Q: What does WC give for BaPtIn₅ in P4/mmm, tetragonal?
A: The theoretical E_gap is 0.00 eV.

Q: What does r2SCAN meta-GGA give for Ca2Rh3Ni2B4 in Fmmm?
A: The formation energy per atom is -0.52 eV atom⁻¹.

Q: What does DFT (PBEsol) give for RbMgCl₃ in Pm3̄m, cubic?
A: The mean atomic volume is 24.6 Å3/atom.
When RbMgCl3 (P63/mmc) is measured, the volume is 25.54 Å³/atom (diffraction).

Q: What does LAK give for TaCuAl in Imma, orthorhombic?
A: The average DOS within approximately ±0.2 eV of the Fermi level is 0.476 states/eV per atom.

Task: estimate the HSE06 hybrid DFT result for LaIn₂BiTe₄ in P2/m, monoclinic (biaxially strained by +3.6% in the (001) plane).
Answer: theoretical E_gap 0.00 eV

Task: estimate the DFT (PBEsol) result for HfTi₂GeO₈ in Imm2, orthorhombic.
Answer: minimum optical phonon frequency ω_min at the Γ point (imaginary modes negative) -126.4 cm-1

Task: estimate the r2SCAN+D3(BJ) result for Zr₂SnS₂Se₄ in P3m1, trigonal.
Answer: mean atomic volume 24.7 Å3/atom

Task: estimate the HSE06 hybrid DFT result for RuCu₂ in P3̄m1, trigonal.
Answer: formation energy per atom 0.23 eV atom⁻¹

Q: What does DFT (PBEsol) give for CaCd2GeSi in I4mm?
A: The average DOS within approximately ±0.2 eV of the Fermi level is 0.397 states/eV per atom, the Drude plasma energy ħω_p averaged over directions is 4.984 eV, the basal-plane Drude plasma energy ħω_p is 4.287 eV, the Drude plasma energy ħω_p along the c axis is 6.144 eV, the directionally averaged resistivity–mean free path product is 14.99 10⁻¹⁶ Ω m² and the resistivity–mean free path product in the basal plane is 21.33 10⁻¹⁶ Ω m².

Task: estimate the GFN1-xTB (tight binding) result for AgBrCl in P2₁/m, monoclinic ([010] axis strained uniaxially by -1%) (remark: doubtful: it relaxed to a cell whose proportions differ from the given one's by over 8%; without LO-TO splitting).
Answer: highest optical phonon frequency at Γ 212 cm-1

Task: estimate the DFT (PBEsol) result for MgRh₂O₆ in P3̄1m, trigonal.
Answer: formation energy per atom -1.09 eV atom⁻¹

Task: estimate the r2SCAN meta-GGA result for Cd₂HgS₃ in P6₃mc, hexagonal.
Answer: minimum optical phonon frequency ω_min at the Γ point (imaginary modes negative) 18.99 cm-1